{"formula": "Cu2Ag", "sg": "I4/mmm, tetragonal", "xc": "PBEsol", "volume [Å³ per atom]": 13.3}
{"formula": "dibismuth triselenide", "sg": "P31c, trigonal", "case": "+2% (10-10) biaxial strain", "xc": "PBEsol", "volume [Å³ per atom]": 29.3, "measured": "unstrained Bi2Se3 (R-3m): volume 28.38 Å³/atom (diffraction)"}
{"formula": "C5H9NO6S", "sg": "P-1, triclinic", "xc": "rVV10", "volume [Å³ per atom]": 9.6, "measured": "volume 10.08 Å³/atom (295 K, diffraction)"}
{"formula": "Cs2PbTe2", "sg": "Ibam, orthorhombic", "case": "-1.2% (001) biaxial strain", "xc": "HSE06", "volume [Å³ per atom]": 51.2}
{"formula": "LuAu2", "sg": "P6/mmm", "case": "+1.2% uniaxial strain along [0001]", "xc": "OFR2", "volume [Å³ per atom]": 20.2}
{"formula": "Cd4PbTe5", "sg": "R-3m, rhombohedral", "case": "under 3 GPa pressure", "xc": "MACE-MPA-0 (machine-learned potential)", "volume [Å³ per atom]": 28.4}
{"formula": "GaAlPAs", "sg": "Pmm2", "case": "-2% biaxial strain in the (001) plane", "xc": "PET-MAD-S 1.6 (machine-learned potential)", "volume [Å³ per atom]": 21.1}
{"formula": "C12H12CrO6", "sg": "R3, rhombohedral", "case": "under 1.5 GPa pressure", "xc": "r²SCAN+D3(BJ)", "volume [Å³ per atom]": 8.9, "measured": "C12H12CrO6 (R3) at ambient pressure: volume 10.30 Å³/atom (293 K, diffraction)"}